Q: What does PBEsol give for Hf3NbC2N2 [No. 99]?
A: The bulk elastic modulus is 274 GPa.

Task: estimate the HSE06 result for Au2As [No. 225].
Answer: computed band-gap energy 0.00 eV

Q: What does PBEsol give for SnHfSi2O8 [No. 65]?
A: The directional harmonic mean hole mass ⟨1/mh*⟩⁻¹ is 1.502 m_0, the isotropic shear modulus μ (Hill approximation) is 132.3 GPa, the Hill-averaged Young's modulus is 337.3 GPa, the ν_VRH is 0.274 and the longitudinal sound speed in the polycrystalline material is 8.003 km s⁻¹.

Q: What does PBEsol give for AgCuSn [No. 107]?
A: The elastic constant C33 is 165.0 GPa, the elastic constant C44 is 37.44 GPa and the ν_VRH is 0.420.

Q: What does rSCAN give for GaAs2 [No. 205]?
A: The computed band-gap energy is 0.00 eV.

Task: estimate the r²SCAN result for Cd4HgS4Te [No. 44] (remark: without LO-TO splitting).
Answer: top zone-centre optical mode 273 cm-1

Task: estimate the HLE16 result for CsBa2TaO5 [No. 71] (same cell size and shape as RbBa2TaO5).
Answer: orientationally averaged electronic relative permittivity εr,∞ 3.763 and static refractive index n(0) averaged over directions 1.940

Task: estimate the PBEsol result for BaIrGe [No. 129] (under biaxial strain of -3% in the (001) plane).
Answer: perpendicular strain ε⊥ along the (001) normal 5.146 %

Task: estimate the HSE06 result for MgTa2O6 [C2/m] (remark: doubtful).
Answer: electron effective mass 1.46 m_0

Task: estimate the vdW-DF-C09 result for MgTi2Sn [No. 123] (same cell size and shape as MgSc2Sn) (remark: doubtful).
Answer: N(E) within ~0.2 eV of EF 1.340 states/eV per atom, average Fermi velocity 2.305 10⁵ m/s and largest atomic spin magnetic moment 0.000 μB

Q: What does vdW-DF3-opt1 give for Ca2InGaN2 [No. 99]?
A: The N(E) within ~0.2 eV of EF is 0.140 states/eV per atom.

Q: What does PBEsol give for Ni5SiAs [No. 123] (+0.5% [001] uniaxial strain) (remark: without LO-TO splitting)?
A: The top zone-centre optical mode is 328 cm-1.

Q: What does r²SCAN give for NiSb2 [Pnnm]?
A: The electron-phonon interaction constant lambda is 0.281 and the electron MFP at room temperature is 12.12 nm.

Q: What does r²SCAN give for WInAl2 [No. 139]?
A: The N(E) within ~0.2 eV of EF is 0.737 states/eV per atom and the average Fermi velocity is 2.713 10⁵ m/s.

Q: What does r²SCAN+SOC give for HfZrZnN [No. 12]?
A: The N(E) within ~0.4 eV of EF is 0.381 states/eV per atom.

Task: estimate the HSE06 result for K3ClBr2 [No. 164] (under an applied pressure of 2 GPa).
Answer: computed band-gap energy 6.02 eV

Q: What does HSE06 give for Fe2CoMn2Ni [No. 99] (remark: doubtful: it relaxed to a cell whose proportions differ from the given one's by over 8%)?
A: The magnetic moment per atom is 2.82 μB per atom.

Task: estimate the HLE17 result for K4SiGeAs4 [No. 23].
Answer: electron effective mass 1.86 m_0

Task: estimate the r²SCAN result for Cs2CaBrClI2 [No. 71] (remark: doubtful).
Answer: directional harmonic mean hole mass ⟨1/mh*⟩⁻¹ 1.453 m_0

Q: What does PBEsol give for Nb2Pd [No. 69] (under biaxial strain of +0.5% in the (100) plane)?
A: The computed band-gap energy is 0.00 eV.

Q: What does AM05 give for MnRhBi [No. 216]?
A: The N(E) within ~0.4 eV of EF is 0.746 states/eV per atom, the spin polarization around the Fermi energy is 1.99 % and the largest atomic spin magnetic moment is 3.721 μB.

Q: What does HSE06 give for PbSr3S4 [P4/mmm]?
A: The computed lowest direct band-gap energy E_dir is 1.967 eV.

Q: What does WC give for B2NSb [I-42d]?
A: The computed band-gap energy is 1.04 eV.

Task: estimate the r²SCAN result for VPt [P4/mmm] (+1% uniaxial strain along [001]).
Answer: a-axis lattice constant 2.678 Å, unit cell dimension c 3.925 Å, ρ 14.51 g/cm3, nearest-neighbor distance averaged over all atoms 2.678 Å, shortest center-to-vertex distance in the Pt coordination polyhedron 2.678 Å and maximum first-shell bond length around platinum 2.727 Å
In experiments on unstrained VPt (P4/mmm), a = 2.694, c = 3.88 Å (diffraction).